Simulation summary

Q: What does HSE06@PBE give for Ga3As2Sb (space group Imm2)?
A: The computed Eg is 0.80 eV.

Task: estimate the WC result for monoclinic HfGeSiO6 (space group P2).
Answer: computed Eg 4.43 eV

Task: estimate the DFT (r2SCAN) result for Ag2ZnSnS4 (space group I-4).
Answer: computed Eg 0.95 eV

Task: estimate the DFT-PBE result for tetragonal CdCrF4 (space group I4/mcm) (remark: doubtful: the gap is so narrow that the bands may be crossed or inverted).
Answer: computed Eg 0.10 eV

Q: What does DFT (LDA) give for monoclinic AgCuMn2As2 (space group Pm) (+1.5% strain along [100], no Poisson relaxation)?
A: The computed Eg is 0.00 eV.

Task: estimate the DFT-PBE result for monoclinic In5AlP6 (space group Pm) (+0.5% isotropic strain within the (001) plane).
Answer: computed Eg 0.74 eV

Q: What does GW (G0W0@PBEsol) give for SiC (space group P3m1) (+1.2% biaxial strain in the (10-10) plane)?
A: The computed Eg is 2.42 eV.
As measured, unstrained SiC (4H, P63mc) has a band gap of 3.26 eV (300 K).

Task: estimate the WC result for orthorhombic Ti5NiBSi2 (space group Amm2) (+1% isotropic strain within the (001) plane).
Answer: computed Eg 0.00 eV

Task: estimate the HSE06@PBE result for tetragonal ordered Zn0.5Hg0.5I2 (space group P-4m2).
Answer: computed Eg 2.48 eV

Q: What does optB88-vdW give for tetragonal Mg2Pb3Se5 (space group I4/mmm) (ε_[100] = -0.8%, uniaxial)?
A: The computed Eg is 0.60 eV.

Q: What does HSE06@PBE give for InPO4 (space group P3121)?
A: The computed Eg is 4.99 eV.
In experiments on InPO4 (Cmcm), the band gap is 3.8 eV.

Task: estimate the hybrid DFT (HSE06) result for tetragonal ordered InAs0.5Sb0.5 (space group P4mm) (initial symmetry P4mm).
Answer: computed Eg 0.00 eV
In experiments on InAs0.5Sb0.5 (alloy, zinc blende, F-43m), the band gap is 0.11 eV (film, 5 K, magneto-infrared transmission).

Q: What does DFT (LDA) give for trigonal Sb2O3 (space group P-3m1)?
A: The computed Eg is 0.38 eV.
When Sb2O3 (senarmontite, Fd-3m) is measured, the band gap is 4.2 eV.

Q: What does HSE06@PBE give for monoclinic YInB2N4 (space group Cm)?
A: The computed Eg is 1.86 eV.

Task: estimate the DFT (r2SCAN) result for rhombohedral La2PbHfO6 (space group R-3) (pressurized to 3 GPa).
Answer: computed Eg 2.47 eV

Task: estimate the DFT-PBE result for orthorhombic Ga6NP5 (space group C222) (+2.4% isotropic strain within the (001) plane).
Answer: computed Eg 0.55 eV

Q: What does PBE0 give for orthorhombic LaSc3N4 (space group Cmmm) (constrained to the YSc3N4 lattice)?
A: The computed Eg is 1.14 eV.

Task: estimate the DFT (r2SCAN) result for open-framework Si (Si24).
Answer: computed Eg 0.71 eV
As measured, Si (Cmcm) has a band gap of 1.3 eV (Si24, orthorhombic, direct, approximate value).

Q: What does HSE06@PBE give for trigonal ordered W0.5Mo0.5S2 (space group P-3m1)?
A: The computed Eg is 1.39 eV.
In the lab, W0.5Mo0.5S2 (alloy, P63/mmc) shows a band gap of 1.4 eV (photoluminescence at ambient conditions).

Task: estimate the HSE06@PBE result for MgZn3O4 (space group P3m1).
Answer: computed Eg 2.98 eV
Measurements on Mg0.25Zn0.75O (alloy, wurtzite, P63mc) find a band gap of 3.8 eV (film, 300 K, optical absorption).

Q: What does WC give for trigonal TiMoN2 (space group P3m1) (-1.5% isotropic strain within the (10-10) plane)?
A: The computed Eg is 0.00 eV.

Task: estimate the DFT-PBEsol result for Na2PF (space group P3) (-0.75% uniaxial strain along [0001]).
Answer: computed Eg 0.00 eV

Q: What does mBJ give for Ag3SbSe3 (space group R3c)?
A: The computed Eg is 1.01 eV.

Q: What does HSE06@PBE give for MgGeSb2 (space group Pna21)?
A: The computed Eg is 0.94 eV.